DFT results

[r2SCAN meta-GGA] Nb₄Au (Fmmm): cell volume per atom = 17.8 Å³ per atom
[HSEsol] HfAs (R3m): cell volume per atom = 19.3 Å³ per atom
[r2SCAN meta-GGA] InTlSe2 (R3m): calculated VBM–CBM gap = 0.00 eV [experiment: InTlSe2 (I4/mcm): band gap 1.18 eV (300 K, optical absorption edge)]
[HSE06 hybrid DFT] InAl₂P₂As (I4̄m2), lattice parameters set to InAl₂P₂Sb values: calculated direct gap Eg,dir = 1.998 eV